Calculated properties

Formula	Symmetry	System	Functional	Remark	Result	lab value
Bi5SbWO12	P1	(010) biaxial strain, ε = +3%	DFT-r2SCAN	without LO-TO splitting	highest phonon wavenumber at q = 0 (without LO–TO splitting) 834 cm⁻¹	-
cesium pentafluoroaluminate (Cs2AlF5)	P4/mmm	-	PET-MAD-S 1.6+D3(BJ) (machine-learned potential)	without LO-TO splitting	highest phonon wavenumber at q = 0 (without LO–TO splitting) 619 cm⁻¹	-
YLaSi2	Amm2	-	DFT-HSE06	-	electronic density of states near the Fermi level (within about 0.2 eV) 0.562 states/eV per atom; average vF 3.665 10⁵ m/s; Hill-averaged shear modulus GH 56.46 GPa; VRH Young's modulus 137.9 GPa; ν (Hill average) 0.221; polycrystalline longitudinal sound velocity 5.631 km s⁻¹	-
Tl4SiGe3P4	Cm	on the lattice of Al4SiGe3P4	DFT-PBEsol	doubtful: the gap is so narrow that the bands may be crossed or inverted	calculated band-gap energy 0.0 eV	-
ordered GaSbTe0.5S1.5Se	P1	-	DFT-r2SCAN	-	atomic volume 30 Å³ per atom	-
ordered BaSn0.5Ge0.5O3	P21	-	DFT-PBEsol	-	mean clamped-ion dielectric constant 3.577; direction-averaged n(0) 1.891	-
RbCdSb	P63/mmc	-	MACE-MPA-0+D3(BJ) (machine-learned potential)	-	frequency of the lowest Γ-point optical mode (negative values denote imaginary frequencies) 34.08 cm⁻¹	-
HfPb2	P4/nmm	-	DFT-HSE06	-	frequency of the lowest Γ-point optical mode (negative values denote imaginary frequencies) 20.51 cm⁻¹	-
ScAl2Si	I4/mmm	-	DFT-PBEsol	-	bulk modulus B0 97 GPa	-
Ti3Cu2Zn	P4/mmm	-	DFT-PBEsol	-	calculated band-gap energy 0.0 eV	-
Cu2TeCl6	R-3	-	B3PW91	-	calculated band-gap energy 3.0 eV	-
HfNbRuZn	I4/mmm	sheared by +3.38% between the [001] and [110] axes	MACE-MPA-0 (machine-learned potential)	doubtful: it relaxed to a cell whose proportions differ from the given one's by over 8%	energy relative to the unstrained structure 2.569 meV atom⁻¹; shear component of the stress tensor 1.525 GPa	-
BaZrO3	I4/mcm	+1.5% biaxial strain in the (001) plane	r2SCAN-L	doubtful	energy relative to the unstrained structure 5.522 meV atom⁻¹; mean in-plane stress σ∥ (positive = tensile) 4.505 GPa	-
triiron tetraselenide (Fe3Se4)	Fd-3m	-	DFT-r2SCAN	not the ground state	electronic density of states near the Fermi level (within about 0.4 eV) 0.981 states/eV per atom; spin polarization ratio near the Fermi energy -24.10 %; largest local magnetic moment (spin contribution) 3.276 Bohr magnetons	Fe3Se4 (C2/m): ordered moment 2.89 μB (for Fe, on one of the two iron sites, at 4.2 K, by neutron diffraction)
Hf3TiS8	C2/m	-	DFT-PBEsol	without LO-TO splitting	highest phonon wavenumber at q = 0 (without LO–TO splitting) 405 cm⁻¹	-
InGa2AlO6	R-3	+1.5% biaxial strain in the (0001) plane	r2SCAN+D3(BJ)-ATM	-	frequency of the lowest Γ-point optical mode (negative values denote imaginary frequencies) 117.6 cm⁻¹; mean clamped-ion dielectric constant 3.797; direction-averaged n(0) 1.948; refractive index difference ne − no -0.170	-
Ga2AlN2As	P3m1	-	WC	-	electronic density of states near the Fermi level (within about 0.4 eV) 0.124 states/eV per atom	-
SrAu4P2	R-3m	-	PET-OMat-S (machine-learned potential)	-	bulk modulus B0 77 GPa	-
BaIrPdO6	P312	(0001) biaxial strain, ε = -1.6%	LAK	-	largest local magnetic moment (spin contribution) 1.596 Bohr magnetons	-
BaMgO2	P4/nmm	pressurized to 8 GPa	DFT-r2SCAN	-	atomic volume 14 Å³ per atom	-
KCa2InBr6	R3	-	DD-r2SCANH	-	calculated smallest valence-to-conduction band gap at the same k-point 5.570 eV	-
delafossite silver indium oxide	-	uniaxial strain ε = +1.2% along [1-100]	DFT-r2SCAN	-	frequency of the lowest Γ-point optical mode (negative values denote imaginary frequencies) 81.06 cm⁻¹	-
AuGaS2	P42/m	-	MACE-MPA-0 (machine-learned potential)	-	bulk modulus B0 8 GPa	-
Sr2BiI	R-3m	-	evGW0@r2SCAN	-	calculated smallest valence-to-conduction band gap at the same k-point 1.948 eV	-